{"formula": "shandite-type SnInCo3S2", "case": "+1.5% biaxial strain in the (11-20) plane", "xc": "DFT-PBE", "energy relative to the unstrained cell [meV/atom]": 3.999, "mean in-plane stress, positive in tension [GPa]": 2.809}
{"formula": "ordered Hf0.5Zr0.5WMo", "sg": "Imm2", "case": "+2.25% biaxial strain in the (001) plane", "xc": "DFT-PBEsol", "longest distance from Zr to its first shell of neighbours [Å]": 3.295, "strain normal to the (001) plane [%]": -2.417}
{"formula": "Sr3Zr2TiO9", "sg": "Cmmm", "xc": "r2SCAN+SOC", "computed smallest direct gap [eV]": 3.342}
{"formula": "AlN", "case": "-1.5% biaxial strain in the (0001) plane, other dimensions held", "xc": "MACE-MPA-0 (machine-learned potential)", "energy relative to the unstrained cell [meV/atom]": 7.642, "mean in-plane stress, positive in tension [GPa]": -7.908}
{"formula": "InScO3", "sg": "Cc", "xc": "DFT-PBEsol", "mean electron effective mass [electron masses]": 0.39}
{"formula": "Ba2SnTiO6", "sg": "Amm2", "case": "+0.5% biaxial strain in the (001) plane", "xc": "rigid-ion Morse (force field)", "remark": "doubtful", "volume [Å³ per atom]": 13.5}
{"formula": "NbInSr2N4", "sg": "C2/m", "xc": "PET-MAD-S 1.6+D3(BJ) (machine-learned potential)", "remark": "without LO-TO splitting", "highest zone-center phonon frequency [cm⁻¹]": 639}
{"formula": "GaFe5La", "sg": "Pnma", "xc": "DFT-PBE", "largest spin moment on one atom [μB]": 2.360}
{"formula": "ZrPbN2", "sg": "P3m1", "case": "at 1.5 GPa", "xc": "DFT (LDA)", "volume [Å³ per atom]": 18.5}
{"formula": "VMoN2", "sg": "P4/mmm", "case": "at 20 GPa", "xc": "DFT (r2SCAN)", "remark": "doubtful", "density of states within about 0.2 eV of the Fermi level [states/eV per atom]": 0.657}
{"formula": "Sn13Pt4Gd4Ca3", "sg": "P4/m", "xc": "PBE+U", "largest spin moment on one atom [μB]": 6.940}
{"formula": "IrTe2", "sg": "P-3m1", "case": "+0.75% biaxial strain in the (11-20) plane", "xc": "DFT (r2SCAN)", "density of states within about 0.2 eV of the Fermi level [states/eV per atom]": 0.551, "mean Fermi velocity [10⁵ m/s]": 5.835}
{"formula": "PdCoFe2B2", "sg": "Pma2", "case": "on the lattice of Fe2CoNiB2", "xc": "DFT-PBEsol", "density of states within about 0.4 eV of the Fermi level [states/eV per atom]": 0.845, "spin polarisation near the Fermi level [%]": -20.11, "largest spin moment on one atom [μB]": 1.810}
{"formula": "ordered WSe0.25S1.75", "sg": "Cm", "case": "-1% biaxial strain in the (100) plane", "xc": "r2SCAN+D3(BJ)", "remark": "doubtful", "mean electron effective mass [electron masses]": 0.51}
{"formula": "Sn5CdO6", "sg": "P4mm", "xc": "PBE+D3(BJ)", "formation energy [eV per atom]": -1.23}
{"formula": "VInO4", "sg": "I4_1/a", "experimental value": "VInO4 (Cmcm): volume 13.53 Å³/atom (diffraction)", "xc": "MACE-MPA-0 (machine-learned potential)", "volume [Å³ per atom]": 11.5}
{"formula": "ZnO", "case": "-1.6% uniaxial strain along [1-100]", "experimental value": "ZnO (P63mc): highest zone-centre phonon 552 cm⁻¹ (the silent B1 mode, at 10 K, by inelastic neutron scattering, on a single crystal)", "xc": "DFT-PBE", "remark": "without LO-TO splitting", "highest zone-center phonon frequency [cm⁻¹]": 512}
{"formula": "ordered AlAs0.25P0.75", "sg": "P-43m", "xc": "DFT-PBE", "volume [Å³ per atom]": 21.5}
{"formula": "ordered Cd0.5Zn0.5S", "sg": "P3m1", "xc": "DFT (LDA)", "computed smallest direct gap [eV]": 1.223}
{"formula": "TaSiC2", "sg": "R3m", "xc": "PET-OMAD-S (machine-learned potential)", "elastic constant C44 [GPa]": 56.13, "Poisson's ratio (Hill average)": 0.311, "longitudinal speed of sound in a polycrystal [km/s]": 6.384, "transverse speed of sound in a polycrystal [km/s]": 3.342, "elastic Debye temperature [K]": 483.5}
{"formula": "ordered Sc0.5In0.5N", "sg": "P4/mmm", "case": "+3.6% uniaxial strain along [110], other dimensions held", "xc": "DFT-PBEsol", "computed smallest direct gap [eV]": 0.612}
{"formula": "PtTiSi2", "sg": "P2_1/m", "case": "+2.25% biaxial strain in the (001) plane", "xc": "PET-MAD-S 1.6 (machine-learned potential)", "remark": "doubtful: it relaxed to a cell whose proportions differ from the given one's by over 8%", "energy relative to the unstrained cell [meV/atom]": 3.759, "mean in-plane stress, positive in tension [GPa]": 1.680}
{"formula": "Ta2MoOs", "sg": "Fm-3m", "case": "+3% biaxial strain in the (001) plane, other dimensions held", "xc": "SevenNet-l3i5 (machine-learned potential)", "remark": "without LO-TO splitting", "highest zone-center phonon frequency [cm⁻¹]": 117}
{"formula": "Ti2CO2", "sg": "I-4m2", "xc": "r2SCAN+rVV10", "volume [Å³ per atom]": 12.4}
{"formula": "GaAl2N3", "sg": "Cm", "case": "Cm order with 44% unlike pairs", "xc": "DFT (r2SCAN)", "energy relative to the Cm order with 50% unlike pairs [meV/atom]": 0.764}
{"formula": "NbTiSiGe", "sg": "Pmmm", "xc": "DFT-PBE", "density of states within about 0.2 eV of the Fermi level [states/eV per atom]": 0.547}
{"formula": "SbGaSe2Te", "case": "isolated sheet, +1% biaxial strain in its plane", "xc": "DFT (r2SCAN)", "remark": "doubtful", "ionization potential [eV]": 4.53}
{"formula": "AlGaInN3", "sg": "P3m1", "xc": "AM05", "remark": "doubtful: it includes the strain energy of another functional's geometry", "formation energy [eV per atom]": -0.64}
{"formula": "Cd2Mg2O3S", "sg": "P4/mmm", "xc": "DFT-PBEsol", "lattice constant a [Å]": 3.390, "lattice constant c [Å]": 9.376, "density [g/cm³]": 5.447, "mean distance to the nearest neighbour [Å]": 2.217}
{"formula": "wurtzite SiC", "experimental value": "band gap 3.2 eV (2H)", "xc": "WC", "computed band gap [eV]": 2.16}
{"formula": "Y6InGaN8", "sg": "C2/m", "xc": "DFT (LDA)", "remark": "doubtful", "mean electron effective mass [electron masses]": 0.33}
{"formula": "La3MnBr3", "sg": "Pm-3m", "case": "spins ferromagnetic", "xc": "DFT-PBE", "volume [Å³ per atom]": 32.3}